Calculations on BaSnSb2S6 (C2/c) with r2SCAN+rVV10 yield a calculated bandgap energy of 1.54 eV. Calculations on GeSb4Te6S (P-3m1) with rev-vdW-DF2 yield a calculated min. direct gap of 0.18 eV. With r2SCAN+rVV10, we obtain for Mg2(CH2O2N)(BO3) (No. 4) a bulk elastic modulus of 26 GPa. When FeAu4 (alloy, Fm-3m) is measured, the saturation moment per atom is 0.52 μB (saturation magnetisation at 5 K). With DFT-r2SCAN, we obtain for FeAu4 (C2/m) a magnetization M of 0.00 μB per atom. With DFT-r2SCAN, we obtain for a (010) slab of Fe-Ni compound FeNi2 (No. 71) a surface energy γ of 2.59 J m-2. Calculations on TaSiO4 (P1) with DFT-r2SCAN yield an average volume per atom of 14.3 Å3/atom. Calculations on NiBe3 (Pm-3m) with DFT-r2SCAN yield a volumetric mass density of 4.24 g/cm^3, a signed distance to the hull of all other phases (positive above) of 39 meV/atom, a cohesive energy per atom of 4.27 eV/atom and a D(EF) of 0.30 per eV per atom. Calculations on tin niobium oxide (SnNbO3) (No. 2) with r2SCAN+rVV10 yield an average volume per atom of 14.9 Å3/atom. With DFT-r2SCAN, we obtain for Mn3FeAl11 (P1) an average volume per atom of 14.0 Å3/atom. With DFT-r2SCAN, we obtain for indium titanium nitride (InTi4N5) (No. 162) an average volume per atom of 11.3 Å3/atom. With DFT-r2SCAN, we obtain for PbBeF6 (P-1) a modulus of elasticity in shear of 21 GPa and a modulus of elasticity of 54 GPa. Calculations on ThBC (No. 91) with DFT-r2SCAN yield an average volume per atom of 15.2 Å3/atom. With DFT-r2SCAN, we obtain for the Co-Al compound CoAl2 (No. 2) (spin-restricted) a volumetric mass density of 4.82 g/cm^3, a cohesive energy per atom of 4.31 eV/atom and a D(EF) of 0.476 per eV per atom. With DFT-HSE06, we obtain for Cs2Os2O3(PO4)2 (R32) a calculated bandgap energy of 2.18 eV. With r2SCAN+rVV10, harmonic, we obtain for molybdenum cobalt phosphide (Mo3CoP4) (No. 194) a frequency of the lowest-lying optic mode at the Brillouin-zone centre (r²SCAN, imaginary taken as negative) of 68 cm-1, a highest q = 0 phonon frequency from the analytic part of the r2SCAN dynamical matrix of 433 cm-1, a r2SCAN frequency of the softest cell-doubling mode (imaginary shown as negative) of 35 cm-1, a phonon ω_min (r2SCAN, negative if imaginary, else 0) of 0 cm-1, a highest phonon frequency calculated with r2SCAN of 446 cm-1 and a mode-averaged phonon frequency ω_avg from the r2SCAN meta-GGA of 282 cm-1. With BEEF-vdW, we obtain for titanium niobium germanide (Ti3NbGe2) (No. 25) (compare: mixture) a BEEF-vdW formation energy of -0.570 eV/atom, a σ(ΔEf) over the BEEF-vdW ensemble of 0.105 eV/atom, an ensemble spread of the energy of decomposition into competing phases of 16 meV/atom and a share of ensemble functionals that energetically favor it over the mixture of competing phases of 47 %. With r2SCAN+rVV10, we obtain for Cu2(O2)(SeO4) (No. 13) a magnetization M of 0.00 μB per atom. With DFT-r2SCAN, we obtain for cobalt platinum nitride (Co12Pt4N3) (No. 139) a modulus of elasticity in shear of 107 GPa and a modulus of elasticity of 280 GPa. Calculations on Th5CdAlAs3 (Amm2) with DFT-r2SCAN yield a bulk elastic modulus of 90 GPa. Calculations on Sc3MnC4 (Immm) with DFT-r2SCAN yield a volumetric mass density of 4.33 g/cm^3, a signed distance to the hull of all other phases (positive above) of -32 meV/atom, a cohesive energy per atom of 6.27 eV/atom and a D(EF) of 0.25 per eV per atom. Calculations on hexagonal Laves phase ZrAl2 with DFT-PBEsol yield a bulk elastic modulus of 120 GPa. Experimentally, Y5Bi3 (Pnma) has a volume of 28.87 Å³/atom (diffraction). With r2SCAN+rVV10, we obtain for the Y-Bi compound Y5Bi3 (No. 193) an average volume per atom of 28.8 Å3/atom. Calculations on platinum indium telluride (Pt2In2Te5) (No. 12) with r2SCAN+rVV10 yield an average volume per atom of 28.6 Å3/atom. Calculations on AuSb4P5 (No. 2) with r2SCAN+rVV10 yield an average volume per atom of 24.0 Å3/atom. With DFT-r2SCAN, we obtain for RbBaLuIrO6 (No. 216) a maximum local moment m_max of 1.09 μ_B, a μ_0M_s of 0.00 T and a magnetic energy difference ΔE = E_other − EFM (lowest-energy other order) of -86.2 meV per magnetic atom. With revTPSS, we obtain for the Mg-Co compound Mg3Co2 (No. 213) an average volume per atom of 15.2 Å3/atom. With r2SCAN with independent particles and HSE06's gap, at long wavelengths, we obtain for lanthanum yttrium oxide (La3YO6) (No. 12) (gap: HSE06, wavelength: 420, thickness: 500) a n(0) (IPA) of 2.02 and a zero-frequency birefringence at the independent-particle level of 0.031. With r2SCAN+DMFT at 600 K with a fixed double counting, we obtain for the Mg-Zr-Fe compound MgZrFe4 (No. 216) (double counting: fixed, bands: r2scan, kelvin: 600) a magnetic-ion character at the poorer band edge in DMFT, set to 0 if gapless or if a wide band determines the gap of 0.00 %. With DFT-r2SCAN, we obtain for barium vanadium oxide (BaV4O6) (No. 123) a magnetization M of 0.00 μB per atom. With r2SCAN+U, we obtain for Ni3Cr4NbO12 (P1) an average volume per atom of 10.0 Å3/atom. Calculations on a (110) slab of gallium titanium tantalum oxide (GaTiTaO6) (No. 113) with DFT-r2SCAN yield an ionization potential of 7.92 eV. Calculations on the Zr-Ta-Co compound ZrTaCo2 (No. 59) with DFT-PBEsol yield a magnetization M of 0.00 μB per atom.